Computed values

Compound, Space group, System, Theory, Remark, Mean atomic volume [Å^3/atom], measured
tetragonal Sc3Y2N5, "I4/mmm, tetragonal", -, PET-OMAD-S (machine-learned potential), -, 12, -
HfSTe, P63mc, -, PBE+D3(BJ), -, 25, -
orthorhombic Sr4BiSb, "Cmcm, orthorhombic", -, PBE+D3(BJ), -, 37, -
orthorhombic TiAlN2, "Pmmn, orthorhombic", -, MACE-MPA-0 (machine-learned potential), -, 9, -
ScTaPb2Ge2, C2, +1.5% biaxial strain in the (100) plane, PBE, -, 21, -
monoclinic ordered LaTa0.5Nb0.5O4, "P2, monoclinic", uniaxial strain ε = -0.5% along [001], PBEsol, -, 14, -
trigonal ordered Cd0.5Zn0.5S, "P3m1, trigonal", -, MACE-MPA-0+D3(BJ) (machine-learned potential), -, 22, -
Mg, Fm-3m, -, r2SCAN+D4, -, 23, Mg (P63/mmc): volume 23.24 Å³/atom (diffraction)
hexagonal HfTaN2, "P-6m2, hexagonal", under 4 GPa, PBEsol, -, 11, -
ScN, P63/mmc, -, PBEsol, -, 13, ScN (Fm-3m): volume 10.94 Å³/atom (diffraction)
hexagonal silver(I) chloride, "P63mc, hexagonal", -, PBE+D3, doubtful: it relaxed to a cell whose proportions differ from the given one's by over 8%, 26, AgCl (Fm-3m): volume 21.33 Å³/atom (diffraction)
monoclinic ordered YTa0.5Nb0.5O4, "P2, monoclinic", -, PBE, -, 13, -
trigonal CGeSi, "P3m1, trigonal", -, GFN1-xTB (tight binding), -, 15, -
hexagonal ordered Si0.5Sn0.5, "P63mc, hexagonal", (0001)-plane biaxial strain: -0.5%, PBE, -, 28, -
tetragonal ordered Ba0.5Sr0.5TiO3, "P4mm, tetragonal", (001)-plane biaxial strain: +1.5%, PBEsol, -, 12, -
orthorhombic MnCu3, "Cmmm, orthorhombic", uniaxial strain ε = +1.5% along [010], PBEsol, not the ground state, 12, -